Calculated properties

CaHfS3 (P3m1) by PET-MAD-S 1.6 (machine-learned potential) (remark: doubtful: it relaxed to a cell whose proportions differ from the given one's by over 8%; without LO-TO splitting) -> highest zone-center phonon 350 cm-1
ScAl2N3 (P3m1, No. 156) by DFT-PBEsol -> theoretical smallest direct gap 2.943 eV
ZnMgO2 (R-3m, No. 166), uniaxially strained by +1% along [0001] by rigid-ion Morse (force field) -> energy relative to the unstrained cell 0.819 meV/atom, uniaxial stress, positive in tension 2.840 GPa
SiGe (P63mc, No. 186), in the SiSn lattice by GFN1-xTB (tight binding) -> elastic constant C44 24.19 GPa, Poisson's ratio (Hill average) 0.313, longitudinal speed of sound in a polycrystal 5.638 km/s, transverse speed of sound in a polycrystal 2.943 km/s, elastic Debye temperature 324.7 K
molybdenum phosphide (MoP) (P63/mmc, No. 194) by MACE-MPA-0 (machine-learned potential) -> formation energy -0.2 eV/atom
Pb3Ga (Fm-3m, No. 225) by revPBE (remark: doubtful: it includes the strain energy of another functional's geometry) -> formation energy 0.1 eV/atom
Os2LiCs2O6 (R-3, No. 148) by DFT-PBE -> density 4.206 g/cm³, mean distance to the nearest neighbour 2.176 Å, lattice constant a 5.366 Å, lattice constant c 35.59 Å, mean distance from the Cs site to its 11 nearest neighbours 3.775 Å
SnPdAg2 (Pmm2, No. 25) by DFT-PBE -> formation energy -0.2 eV/atom
SnZnPSb (I212121, No. 24) by DFT-PBEsol -> formation energy -0.1 eV/atom
Cs6OCl4 (R-3c, No. 167), uniaxially strained by +0.8% along [11-20] by DFT-PBEsol -> lattice constant a 13.13 Å, lattice constant c 16.49 Å, density 3.846 g/cm³, mean distance to the nearest neighbour 3.054 Å, shortest distance from O to its first shell of neighbours 2.813 Å, longest distance from O to its first shell of neighbours 2.820 Å [experimental value: unstrained Cs6OCl4 (R-3c): a = 13.247, c = 16.58 Å (diffraction)]
Mn2SrBaO6 (P-6m2, No. 187) by DFT-PBE (remark: not the ground state) -> theoretical band gap 0.3 eV
Na2NiO2F (P-3m1) by DFT-r2SCAN -> theoretical gap between filled and empty bands at the mesh's k-points, which can be wider than the band gap (0 if under 0.1 eV) 0.00 eV
Zn2Cd2Se2TeS (P3m1, No. 156) by Stillinger-Weber (force field) -> volume 26 Å³/atom
AlB5N6 (P-6m2, No. 187) by PBE+D3(BJ) -> volume 10 Å³/atom
AlGa4BN6 (P3m1, No. 156) by rev-vdW-DF2 -> theoretical smallest direct gap 2.410 eV
TaNb2V3N6 (Pm), -2% uniaxial strain along [010] by PET-OMat-S (machine-learned potential) -> volume 10 Å³/atom
Sb2GaP3 (P-6m2) by WC -> volume 25 Å³/atom
Al2SeS (P3m1) by PBE+D3(BJ) -> lattice constant a 3.637 Å, lattice constant c 15.98 Å, density 2.994 g/cm³, mean distance to the nearest neighbour 2.382 Å, shortest distance from Se to its first shell of neighbours 2.427 Å, longest distance from Se to its first shell of neighbours 2.427 Å
rock-salt ZrN (Fm-3m) by DFT-r2SCAN -> elastic constant C44 123.8 GPa, Poisson's ratio (Hill average) 0.253, longitudinal speed of sound in a polycrystal 8.074 km/s, transverse speed of sound in a polycrystal 4.644 km/s, elastic Debye temperature 669.6 K [experimental value: C44 138 GPa (rock salt), Poisson's ratio 0.22 (sound velocity), Debye temperature 515 K (B1, calorimetric, computed per mole of metal atoms only, low-temperature specific heat)]
NbZr2HfO8 (Pmm2, No. 25), (001) in-plane biaxial strain of +2% by DFT-PBE (remark: doubtful) -> density of states within about 0.4 eV of the Fermi level 0.251 states/eV per atom
GaAlBAs3 (P3m1), -0.8% biaxial strain in the (0001) plane by DFT-PBE (remark: doubtful: the gap is so narrow that the bands may be inverted) -> electron effective mass 0.08 m_e
PbScPCl2 (P-6m2, No. 187) by DFT (LDA) -> hole mass (harmonic mean over directions) 1.215 m_e
yttrium niobate (YNbO4) (P-4m2, No. 115) by SCAN (remark: doubtful) -> electron effective mass 0.69 m_e
GaInAsSb (Pmm2, No. 25), (001) in-plane biaxial strain of -1.5% by DFT-PBEsol -> lowest optical phonon at the zone centre (negative if imaginary) 42.39 cm⁻¹
Zr4S3Se3Te2 (Pm, No. 6) by PBE+D3(BJ) -> density 5.287 g/cm³, mean distance to the nearest neighbour 2.629 Å, lattice constant a 6.203 Å, lattice constant b 3.716 Å, lattice constant c 12.99 Å, β of the conventional cell 90.04 °
BaSrTi2O6 (I4mm), +1.8% shear strain between [100] and [001] by DFT-PBEsol (remark: doubtful: the cells may differ in a second way, such as a distortion that only some of them made, so their differences needn't come from the stated change) -> mean distance to the nearest neighbour 2.060 Å, shortest distance from Ba to its first shell of neighbours 2.742 Å, longest distance from Ba to its first shell of neighbours 2.867 Å
hexagonal WC (P-6m2), at 12 GPa by DFT-PBE -> change in volume -2.878 %
NbTa5 (P2/m, No. 10), uniaxially strained by -2.4% along [001] by revPBE (remark: doubtful: it includes the strain energy of another functional's geometry) -> energy relative to the unstrained cell 14.16 meV/atom
BaPbNb2O6 (P4mm) by DFT-PBEsol -> volume 13 Å³/atom
Al2GaN3 (P-3m1, No. 164), (0001) in-plane biaxial strain of +1.2% by DFT-PBE -> volume 9 Å³/atom
boron nitride (BN), nanosheet by DFT-HSE06 -> ionization potential 6.6 eV
PtNi3Si4 (Pm) by GFN1-xTB (tight binding) (remark: doubtful: it relaxed to a cell whose proportions differ from the given one's by over 8%) -> volume 15 Å³/atom